DFT results

SnSi3C2Ge2 in Pm, at 15 GPa
functional: DFT-PBEsol
cell volume per atom: 13.9 A^3/atom

hexagonal-diamond germanium in P6_3/mmc, started as lonsdaleite
functional: Tersoff (force field)
cell volume per atom: 22.6 A^3/atom
experimental value: Ge (Fd-3m): volume = 22.64 Å³/atom (298 K, diffraction)

HfNbV2O8 in C2/m, +2.4% biaxial strain in the (100) plane
functional: DFT-PBE
cell volume per atom: 11.5 A^3/atom

tausonite (strontium titanate), +0.8% biaxial strain in the (110) plane
functional: rigid-ion Morse (force field)
cell volume per atom: 12.2 A^3/atom
experimental value: unstrained SrTiO3 (Pm-3m): volume = 11.91 Å³/atom (diffraction)

Cr3Mn3P2 in C2
functional: DFT-PBE
cell volume per atom: 11.2 A^3/atom

θ-alumina, +2% uniaxial strain along [001]
functional: DFT-PBE
cell volume per atom: 9.7 A^3/atom
experimental value: unstrained Al2O3 (C2/m): volume = 9.37 Å³/atom (diffraction)

Fe2Rh3In in P-3m1, -0.5% biaxial strain in the (11-20) plane
functional: DFT-PBEsol
cell volume per atom: 14.0 A^3/atom

FeCo2Ga in Cmmm
functional: DFT-PBEsol
cell volume per atom: 11.4 A^3/atom
experimental value: FeCo2Ga (Fm-3m): volume = 11.80 Å³/atom (diffraction)

LN-type zinc metastannate, -2% uniaxial strain along [11-20]
functional: rigid-ion Morse (force field)
cell volume per atom: 10.9 A^3/atom

Zr3CN in R3c, +3.6% biaxial strain in the (0001) plane
functional: PET-OMat-S (machine-learned potential)
cell volume per atom: 15.7 A^3/atom

KTaO3 (potassium tantalate) in Pnma
functional: MACE-MPA-0 (machine-learned potential)
remark: doubtful
cell volume per atom: 15.7 A^3/atom
experimental value: KTaO3 (Pm-3m): volume = 12.69 Å³/atom (298 K, diffraction)

NaCl-type strontium telluride
functional: PET-OMAD-S (machine-learned potential)
cell volume per atom: 36.1 A^3/atom

Cd2ZnSe3 in I-4m2
functional: PET-MAD-S 1.6 (machine-learned potential)
cell volume per atom: 26.7 A^3/atom

InAlO3 in Pm-3m, at 2 GPa
functional: DFT-r2SCAN
cell volume per atom: 9.8 A^3/atom

IrRhPd2 in C2/m, -2% uniaxial strain along [001]
functional: DFT-PBEsol
cell volume per atom: 14.0 A^3/atom

Na2PdC2 in P-3m1, at 2.5 GPa
functional: SevenNet-0 (machine-learned potential)
cell volume per atom: 17.1 A^3/atom

YSb (yttrium antimonide) in P6_3/mmc
functional: PET-OMat-S (machine-learned potential)
cell volume per atom: 30.9 A^3/atom
experimental value: YSb (Fm-3m): volume = 29.28 Å³/atom (diffraction)

In2Al2BN5 in R3m
functional: DFT-PBE
cell volume per atom: 11.8 A^3/atom

LiFeS2O8 in C2/m, -0.75% biaxial strain in the (100) plane
functional: SevenNet-l3i5 (machine-learned potential)
cell volume per atom: 12.1 A^3/atom

MoP (molybdenum phosphide) in I4_1md
functional: DFT-PBEsol
cell volume per atom: 14.2 A^3/atom
experimental value: MoP (P-6m2): volume = 14.35 Å³/atom (diffraction)

Zn4InAlO7 in P63/mmc
functional: DFT-PBE
cell volume per atom: 12.0 A^3/atom

TaNb2Mn3B3 in Pmma
functional: DFT-PBE
cell volume per atom: 11.2 A^3/atom

YGa2N3 in Immm
functional: PET-OMAD-S (machine-learned potential)
cell volume per atom: 11.2 A^3/atom

In2PAs in Pmn21, -1% uniaxial strain along [100]
functional: SevenNet-0+D3(BJ) (machine-learned potential)
cell volume per atom: 26.7 A^3/atom